Computed values

TPSS run on Ca2Au4GaGe3 (space group P-4m2, #115), under uniaxial strain of +1% in the [001] direction finished: DOS within ~0.2 eV of EF = 0.404 states/eV per atom
HSE06+D3(BJ) run on Ge3Cl8 (space group F-43c, #219), 6 GPa finished: calculated energy gap = 5.08 eV
PET-OMat-S (machine-learned potential) run on NbRh2 (space group Fd-3m), on the lattice of NbCo2 finished: Hill-averaged shear modulus GH = 230.1 GPa, VRH Young's modulus = 611.8 GPa, second-order elastic constant C11 = 856.9 GPa, second-order elastic constant C12 = 467.8 GPa, second-order elastic constant C44 = 257.4 GPa, isotropic Poisson ratio (VRH) = 0.329
DFT (r2SCAN) run on Co4Ga3Ge (space group R-3m, #166), with the lattice vectors of Co4Ga3Sn finished: mean NN distance = 2.503 Å, mean bond length between the Ge site and its 8 nearest neighbours = 2.507 Å
hybrid DFT (HSE06) run on H4CrO2I2 (space group Pmna, #53), 2.5 GPa finished: optical absorption threshold at 10 per micron = 2.910 eV, power reflection coefficient at 589 nm = 11.76 %, optical constant n at 589 nm = 2.044, absorption index k at 589 nm = 0.000, optical constant n at 193 nm = 2.411, absorption index k at 193 nm = 0.562
EAM (force field) run on AuNi4 (space group Immm, #71) finished: volume per atom = 12.2 Å^3/atom
DFT (r2SCAN) run on Sn2Cd3Se4Te (space group Imm2) finished: volume per atom = 33.4 Å^3/atom
rVV10 run on CB4Cl6O (space group R3m, #160) (remark: doubtful) finished: electron band mass = 2.14 m0
DFT (r2SCAN) run on Hf7W6O30 (space group P3, #143) (remark: doubtful: two programs disagree under PBEsol) finished: enthalpy of formation = -2.89 eV atom⁻¹
hybrid DFT (HSE06) run on BiOF (space group R-3m, #166) finished: calculated smallest direct gap = 4.526 eV, Hill-averaged shear modulus GH = 33.41 GPa, VRH Young's modulus = 84.82 GPa, second-order elastic constant C11 = 139.9 GPa, second-order elastic constant C12 = 55.24 GPa, second-order elastic constant C13 = 34.46 GPa; vs lab value: BiOF (P4/nmm): band gap 3.64 eV (optical gap)
SevenNet-l3i5 (machine-learned potential) run on CdPb3SSe3 (space group Imm2, #44), ordered Imm2 structure with 50% unlike-atom pairs finished: volume per atom = 28.6 Å^3/atom
PET-OMat-S (machine-learned potential) run on CaScSb2 (space group I4/mmm), +3.6% biaxial strain in the (001) plane finished: strain energy = 18.34 meV atom⁻¹, half-trace of the in-plane stress tensor (compression negative) = 2.686 GPa
DFT (r2SCAN) run on Ta4Nb7 (space group P-1, #2), 12 GPa finished: DOS within ~0.4 eV of EF = 1.294 states/eV per atom
HSE06+D3(BJ) run on C4H6I2N2Zn (space group Cmcm, #63), 2 GPa finished: calculated energy gap = 4.85 eV
DFT (r2SCAN) run on Os4O5 (space group Cmcm, #63), with the lattice vectors of Fe4O5 finished: DOS within ~0.4 eV of EF = 0.654 states/eV per atom
CHGNet 0.3.0+D3(BJ) (machine-learned potential) run on AgGaP2Se6 (space group P-31c, #163), (0001) in-plane biaxial strain of +0.5% finished: volume per atom = 21.8 Å^3/atom; vs lab value: unstrained AgGaP2Se6 (P-31c): volume 23.44 Å³/atom (diffraction)
hybrid DFT (HSE06) run on Mg3BN3 (space group P4/mmm, #123), (100) in-plane biaxial strain of -0.75% finished: calculated smallest direct gap = 1.446 eV, strain energy = 1.416 meV atom⁻¹, half-trace of the in-plane stress tensor (compression negative) = -2.617 GPa
DFT (r2SCAN) run on VZrInAl (space group P4mm, #99) finished: enthalpy of formation = -0.20 eV atom⁻¹
PET-OMat-S (machine-learned potential) run on ordered Mg0.25Hg0.75S0.25Te0.75 (space group Amm2, #38) finished: enthalpy of formation = -0.31 eV atom⁻¹
DFT (PBEsol) run on Ag3CuRu2 (space group Amm2, #38), (001) in-plane biaxial strain of -1.5% finished: DOS within ~0.2 eV of EF = 1.153 states/eV per atom, maximum site-projected spin moment = 0.000 μ_B, strain energy = 6.198 meV atom⁻¹, half-trace of the in-plane stress tensor (compression negative) = -4.358 GPa
DFT (r2SCAN) run on GePb8C (space group R3m) finished: DOS within ~0.2 eV of EF = 0.324 states/eV per atom
PBEsol+DMFT run on HfVSe2Te2 (space group P3m1, #156), 1.5 GPa finished: maximum long-time d-shell magnetic moment in the paramagnetic phase = 1.383 μ_B, largest instantaneous d-shell moment m_inst = 2.214 μ_B, m*/m_band = 2.396
hybrid DFT (HSE06) run on BaCaBiBr (space group R-3m, #166), [1-100] axis strained by -4.5%, remaining dimensions unchanged finished: calculated energy gap = 2.33 eV
DFT (r2SCAN) run on Sr2YFeO6 (space group Fm-3m, #225) finished: bulk modulus B = 155 GPa
DFT (PBEsol) run on hcp Ni, under uniaxial strain of -1.5% in the [0001] direction finished: avg. transverse strain εT = 0.444 %
hybrid DFT (HSE06) run on CuGa4AlTe8 (space group P-42m, #111), under uniaxial strain of -1.5% in the [001] direction finished: a-axis lattice constant = 5.965 Å, unit cell dimension c = 11.86 Å, density = 5.469 g/cc, mean NN distance = 2.610 Å, smallest first-neighbour distance of aluminum = 2.631 Å, longest Al–neighbour distance in the first coordination sphere = 2.631 Å
evGW@r2SCAN run on Pb3MgSe4 (space group I4/mmm, #139) finished: optical absorption threshold at 10 per micron = 2.038 eV, power reflection coefficient at 589 nm = 43.21 %, optical constant n at 589 nm = 4.761, absorption index k at 589 nm = 0.589, optical constant n at 193 nm = 1.224, absorption index k at 193 nm = 1.585
PET-OMAD-S (machine-learned potential) run on Au2Al3 (space group P-3m1) finished: enthalpy of formation = -0.35 eV atom⁻¹
HSE06+D3 run on CH4N2S (space group P21/c), at 2 GPa finished: volume per atom = 10.6 Å^3/atom; vs lab value: CH4N2S (P21/c) at ambient pressure: volume 11.88 Å³/atom (diffraction)
HSE06+D3(BJ) run on VSn4Te10 (space group P-3m1, #164), under uniaxial strain of -1% in the [11-20] direction finished: DOS within ~0.4 eV of EF = 0.371 states/eV per atom, spin polarization P close to the Fermi level = 3.30 %, maximum site-projected spin moment = 2.116 μ_B, strain energy = -1.004 meV atom⁻¹, σ (uniaxial, tension positive) = 0.162 GPa
DFT (r2SCAN) run on Hf3PtS4Te4 (space group R3m, #160), with the lattice vectors of Re3PtS4Te4 finished: mean NN distance = 2.540 Å, mean bond length between the Hf site and its 3 nearest neighbours = 2.451 Å
PET-OMat-S (machine-learned potential) run on TiPt6Sn (space group P4/mmm) (remark: without LO-TO splitting) finished: top zone-centre optical mode = 226 1/cm